formula  space group  observed  theory  remark  result
LaMgBiSb  P4/nmm  -  PBE  -  lattice parameter a 4.567 Å; c-axis length 11.23 Å; crystal density 7.003 g/cm³; mean NN distance 3.147 Å
wurtzite MgO  P6_3mc, #186  MgO (rocksalt, Fm-3m): highest zone-centre phonon 396 cm⁻¹ (single crystal, 300 K, infrared spectroscopic ellipsometry)  PET-OMAD-S (machine-learned potential)  without LO-TO splitting  top zone-centre optical mode 524 1/cm